Simulation summary

Crystal	Symmetry	System	expt.	Functional	Remark	Result
HfTiNi<sub>2</sub>Si<sub>4</sub>	#6	+1% uniaxial strain parallel to [100]	-	DFT (PBEsol)	-	electronic DOS in a window of about ±0.2 eV centered on the Fermi energy 0.568 states/eV per atom
zinc-blende cadmium(II) sulfide	#216	-	band gap 2.53 eV (zincblende)	GW (G0W0 from PBE)	-	calculated min. direct gap 1.939 eV
NaSn<sub>3</sub>	#221	+2.4% uniaxial strain parallel to [001]	-	MACE-MPA-0 (machine-learned potential)	-	cell volume per atom 26.7 Å³ per atom
rutile GeO2	P42/mnm	-	highest zone-centre phonon 873 cm⁻¹ (rutile-type, 300 K, micro-Raman spectroscopy)	DFT (PBE)	without LO-TO splitting	ω<sub>max</sub>(Γ) 787 1/cm
WVSeTe<sub>3</sub>	#156	constrained to the WMoSeTe<sub>3</sub> lattice	-	rev-vdW-DF2	-	total magnetic moment per atom 0.13 μ_B/atom
Ti<sub>4</sub>Ru<sub>2</sub>CN	#164	constrained to the Ti<sub>4</sub>Mo<sub>2</sub>CN lattice	-	rSCAN	-	electronic DOS in a window of about ±0.2 eV centered on the Fermi energy 0.576 states/eV per atom
Ti4Si3Ge	Fmmm	+1.2% uniaxial strain along [001]	-	LAK	-	electronic DOS in a window of about ±0.2 eV centered on the Fermi energy 0.550 states/eV per atom
GaAl<sub>4</sub>Sb<sub>5</sub>	#44	(100) plane strained biaxially by +1.5%, remaining dimensions unchanged	-	DFT (PBEsol)	-	mean distance to the closest neighbouring atom 2.686 Å; minimum distance from Ga to its nearest neighbors 2.678 Å; longest Ga–X distance (X = first-shell neighbor) 2.684 Å